Calculated properties

SnZnCu2Se4 (I-42m), substitutional sodium on the tin site (Na_Sn), 1 out of 4 by HSEsol (remark: doubtful: the moment doesn't fit the electron count, so bands are partly filled on this k-mesh) => calculated widest DOS gap near the Fermi level E_F 0.302 eV, calculated HOMO-LUMO gap 0.000 eV, net spin magnetisation per cell 0.749 Bohr magnetons, largest atomic spin magnetic moment 0.042 Bohr magnetons [measured: undoped SnZnCu2Se4 (kesterite, I-4): band gap = 0.96 eV (direct, at zone centre, optical absorption)]
AgPtO2 (P2/m) by MN12-SX => calculated widest DOS gap near the Fermi level E_F 1.803 eV, calculated HOMO-LUMO gap 1.803 eV
Zn4S3Se (R3m) by GGA-PBEsol => calculated widest DOS gap near the Fermi level E_F 1.531 eV, calculated HOMO-LUMO gap 1.531 eV
AgCNS (Pnnm) by r²SCAN => calculated widest DOS gap near the Fermi level E_F 2.742 eV, calculated HOMO-LUMO gap 2.742 eV [measured: AgCNS (C2/c): band gap = 3.4 eV (powder, nanostructure, diffuse reflectance)]
Pt2CuCa7O12 (C2), substitutional iridium on the platinum site (Ir_Pt), 1 out of 4 by r²SCAN => calculated widest DOS gap near the Fermi level E_F 1.377 eV, calculated HOMO-LUMO gap 0.434 eV
Nb2Ba4O9 (P6_3/m), substitutional tin on the niobium site (Sn_Nb), 1 out of 4 by HSE06 => calculated widest DOS gap near the Fermi level E_F 4.797 eV, calculated HOMO-LUMO gap 0.199 eV, net spin magnetisation per cell 1 Bohr magnetons, largest atomic spin magnetic moment 0.220 Bohr magnetons
ZnBeSe2 (P-4m2) by MN12-SX => calculated widest DOS gap near the Fermi level E_F 3.502 eV, calculated HOMO-LUMO gap 3.502 eV
Ag3SbSe3 (R-3), substitutional bismuth on the antimony site (Bi_Sb), 1 out of 4 by HSE06 => calculated widest DOS gap near the Fermi level E_F 1.103 eV, calculated HOMO-LUMO gap 1.103 eV
BaNiO2 (Cmcm) by PBEsol+U => calculated widest DOS gap near the Fermi level E_F 2.215 eV, calculated HOMO-LUMO gap 2.215 eV
ZnMgO2 (P-42_1m) by HSE06 => calculated widest DOS gap near the Fermi level E_F 3.582 eV, calculated HOMO-LUMO gap 3.582 eV [measured: Mg0.5Zn0.5O (alloy): band gap = 4.5 eV (film, metastable solid solution)]
Al2Ga2AsSb3 (Cm) by HSE06 => calculated widest DOS gap near the Fermi level E_F 0.324 eV, calculated HOMO-LUMO gap 0.324 eV
MnCaF6 (R-3), neutral manganese self-interstitial (Mn_i), periodic cell with 32 atoms by r²SCAN => calculated widest DOS gap near the Fermi level E_F 1.144 eV, calculated HOMO-LUMO gap 0.000 eV
Al2CaO4 (P2_1/m), substitutional hydrogen on the oxygen site (H_O) (site 3 of 4), 6.25% H-doped by GW (G₀W₀@HSE06) => calculated widest DOS gap near the Fermi level E_F 5.300 eV
double perovskite RuLa2NaO6, substitutional strontium on the lanthanum site (Sr_La), 1 out of 8 by HISS (remark: not the ground state; doubtful: the cells may be in different spin or electronic states, so their differences needn't come from the stated change) => calculated widest DOS gap near the Fermi level E_F 1.146 eV, calculated HOMO-LUMO gap 0.649 eV
ZnSe (Cm), substitutional copper on the zinc site (Cu_Zn) (site 3 of 6), 1 out of 18 by LDA => calculated widest DOS gap near the Fermi level E_F 0.712 eV, calculated HOMO-LUMO gap 0.000 eV [measured: undoped ZnSe (phase not stated): band gap = 2.82 eV (direct, low temperature)]
TlLiCl4 (C2/m), neutral lithium self-interstitial (Li_i), periodic cell with 36 atoms by LDA => calculated widest DOS gap near the Fermi level E_F 1.368 eV, calculated HOMO-LUMO gap 0.000 eV
wurtzite-derived ZnSiN2, substitutional germanium on the nitrogen site (Ge_N) (site 2 of 2), 1 out of 16 by RS-DDH (remark: doubtful) => calculated widest DOS gap near the Fermi level E_F 1.472 eV
Al3NP2 (Imm2) by HSE03 => calculated widest DOS gap near the Fermi level E_F 0.882 eV, calculated HOMO-LUMO gap 0.882 eV
HgZn4S4Se (Cm), neutral Zn vacancy (site 4 of 4), 30-atom cell by HSE06 => calculated widest DOS gap near the Fermi level E_F 1.818 eV, calculated HOMO-LUMO gap 0.000 eV
AgBC4N4 (P-43m) by HSE03 => calculated widest DOS gap near the Fermi level E_F 5.838 eV, calculated HOMO-LUMO gap 5.838 eV
LiNaS (P4/nmm), substitutional lead on the sodium site (Pb_Na), 25% Pb-doped by sX-LDA => calculated widest DOS gap near the Fermi level E_F 1.443 eV, calculated HOMO-LUMO gap 0.000 eV, net spin magnetisation per cell 1 Bohr magnetons, largest atomic spin magnetic moment 0.317 Bohr magnetons
triclinic TaBiO4, substitutional iron on the tantalum site (Fe_Ta) (site 1 of 2), 1 out of 4 by WC => calculated widest DOS gap near the Fermi level E_F 0.708 eV, calculated HOMO-LUMO gap 0.708 eV [measured: undoped TaBiO4 (P-1): band gap = 3.06 eV (powder, UV-vis diffuse reflectance)]
Cd7S3SeTe3 (Cm) by HSE06 => calculated widest DOS gap near the Fermi level E_F 0.762 eV, calculated HOMO-LUMO gap 0.762 eV
scheelite-type WBaO4, substitutional cesium on the barium site (Cs_Ba), 1 out of 4 by RS-DDH (remark: doubtful: the k-mesh, or the interpolation on it, may be too coarse) => calculated widest DOS gap near the Fermi level E_F 5.602 eV, calculated HOMO-LUMO gap 1.168 eV
Al2GaIn2As5 (Imm2) by HSE06 => calculated widest DOS gap near the Fermi level E_F 1.349 eV, calculated HOMO-LUMO gap 1.349 eV
ScYN2 (C2/m), neutral yttrium-on-scandium antisite (Y_Sc) (site 2 of 2), periodic cell with 32 atoms by DD-PBE0 => calculated widest DOS gap near the Fermi level E_F 0.704 eV, calculated HOMO-LUMO gap 0.704 eV
β-PbO2 (P4_2/mnm), substitutional sulfur on the oxygen site (S_O), 1 out of 16 by LAK => calculated widest DOS gap near the Fermi level E_F 0.209 eV, calculated HOMO-LUMO gap 0.209 eV [measured: undoped PbO2 (β, P42/mnm): optical gap = 1.7 eV]
MgRbSbBr6 (P312), substitutional chlorine on the bromine site (Cl_Br), 5.56% Cl-doped by LDA => calculated widest DOS gap near the Fermi level E_F 2.971 eV, calculated HOMO-LUMO gap 2.971 eV
AgNCO (P2_1/m), neutral carbon-on-nitrogen antisite (C_N), periodic cell with 32 atoms by DD-r2SCANH (remark: doubtful) => calculated widest DOS gap near the Fermi level E_F 2.428 eV
ScAlNb2O8 (Cm) by HSE06 => calculated widest DOS gap near the Fermi level E_F 4.956 eV, calculated HOMO-LUMO gap 4.956 eV
SnAlCuSe4 (Imma) by GAM => calculated widest DOS gap near the Fermi level E_F 0.232 eV, calculated HOMO-LUMO gap 0.232 eV [measured: SnAlCuSe4 (tetragonal): band gap = 1.9 eV]
H4CuBO4Cl (P4/n), substitutional aluminum on the boron site (Al_B), 1 out of 4 by WC => calculated widest DOS gap near the Fermi level E_F 3.046 eV, calculated HOMO-LUMO gap 0.230 eV